Computed values

* M-NdO4Ta: PBE mean atomic volume 13.6 Å³ per atom; vs expt.: volume = 13.12 Å³/atom (diffraction)
* Pb2MgCdO6 [R3]: r²SCAN mean atomic volume 13.0 Å³ per atom
* hexagonal BaH3NaNi [No. 194]: r²SCAN mean atomic volume 14.4 Å³ per atom
* monoclinic BiO6ScSr2 [No. 14]: r²SCAN mean atomic volume 13.8 Å³ per atom
* monoclinic KO8P2Ta [No. 12]: r²SCAN mean atomic volume 15.0 Å³ per atom
* TlMoF4 [P4/mmm]: r2SCAN+U mean atomic volume 18.6 Å³ per atom
* trigonal BaGa2GeSe6 [No. 143], spin polarisation off: HSEsol mean atomic volume 26.2 Å³ per atom
* NaSbSe2 [P41212]: r2SCAN+rVV10 mean atomic volume 25.9 Å³ per atom
* monoclinic AgF6Pt [No. 15]: r²SCAN mean atomic volume 13.8 Å³ per atom
* monoclinic La2MnO6Pd [No. 14]: r²SCAN mean atomic volume 12.5 Å³ per atom
* cubic As3BaNi3 [No. 223]: r²SCAN mean atomic volume 19.6 Å³ per atom
* tetragonal Bi3Li5MgYb [No. 107]: r²SCAN mean atomic volume 22.3 Å³ per atom